| compound | symmetry | case | lab value | method | volume [Å³ per atom] |
|---|---|---|---|---|---|
| Ti2InN | P63/mmc | -1.5% biaxial strain in the (0001) plane | - | DFT-r2SCAN | 14.1 |
| SbH4Br | P4/nmm, no. 129 | - | - | rev-vdW-DF2 | 15.2 |
| C8H4N2Se2 | P21/c, no. 14 | under 0.5 GPa pressure | - | HSE06+D3 | 12.3 |
| C3H5NTe2 | P-1, no. 2 | - | - | rVV10 | 15.0 |
| Ca2Ni4AgP3 | P-4m2, no. 115 | - | - | DFT-HSE06 | 15.1 |
| ZrAgPb | I4/mmm, no. 139 | - | - | DFT-PBEsol | 21.5 |
| MnZrF6 | R-3 | - | - | DFT-r2SCAN | 15.6 |
| CrMoO6 | P4/mmm, no. 123 | under 7.5 GPa pressure | - | MACE-MPA-0 (machine-learned potential) | 13.0 |
| CoCu | P-3m1 | at 5 GPa | - | DFT-PBEsol | 10.6 |
| Mg5CoS6 | C2/m, no. 12 | - | - | DFT-r2SCAN | 17.0 |
| Tl3BiTe4 | I4/mmm | - | - | DFT-r2SCAN | 33.7 |
| C14H20CuF12N2O2 | P2/c, no. 13 | under 1.5 GPa pressure | C14H20CuF12N2O2 (P2/c) at ambient pressure: volume 10.31 Å³/atom (295 K, diffraction) | DFT (LDA) | 8.1 |
| NbNO2F6 | C2/m, no. 12 | - | - | BEEF-vdW | 15.2 |
| CuSnSb2 | I-42d, no. 122 | - | - | DFT-r2SCAN | 29.5 |
| SrLaO4 | Cm, no. 8 | - | - | DFT-PBEsol | 15.7 |
| LiZrPdIn | P-43m | - | - | DFT-PBEsol | 17.1 |
| rock salt HgS | Fm-3m, no. 225 | - | HgS (F-43m): volume 25.05 Å³/atom (diffraction) | SevenNet-l3i5 (machine-learned potential) | 21.7 |
| K2O | P42/mnm, no. 136 | - | K2O (Fm-3m): volume 22.22 Å³/atom (diffraction) | DFT-PBEsol | 25.2 |
| Al2SSe2 | I41md, no. 109 | under 2 GPa pressure | - | DFT-PBEsol | 25.1 |
| monoclinic YHO2 | - | - | - | DFT-PBEsol | 10.8 |
| ordered Hf0.2Ti0.8N | Immm, no. 71 | +1% uniaxial deformation along [010] | - | PET-OMat-S (machine-learned potential) | 10.1 |
| SrMnNiGa2 | C2, no. 5 | - | - | DFT-PBEsol | 18.4 |
| SiH3Br | Cmc21 | - | - | HSE06+D3 | 18.4 |
| C | C2/m | - | C (Fd-3m): volume 5.67 Å³/atom (diffraction) | BEEF-vdW | 6.1 |
| CSi5 | C222, no. 21 | - | - | GFN1-xTB (tight binding) | 17.9 |
| Si | P42/mnm, no. 136 | - | Si (Fd-3m): volume 20.02 Å³/atom (298 K, diffraction) | PET-MAD-S 1.6 (machine-learned potential) | 23.1 |
| Sr2OsZnO6 | C2/m, no. 12 | - | - | CHGNet 0.3.0 (machine-learned potential) | 12.8 |
| PbGe11Si2 | R3m, no. 160 | - | - | PET-OMat-S (machine-learned potential) | 24.5 |
| LaAlO | P4/nmm, no. 129 | - | - | DFT-HSE06 | 22.4 |
| Mg2ZrTaN4 | Cmmm, no. 65 | - | - | DFT-r2SCAN | 10.7 |
| BaPdRhGe2 | C2, no. 5 | - | - | MACE-MPA-0 (machine-learned potential) | 22.5 |
| Ba8Cu3Au3Zn2 | Fmm2 | Fmm2 order with 100% unlike pairs | - | PET-OMat-S (machine-learned potential) | 34.5 |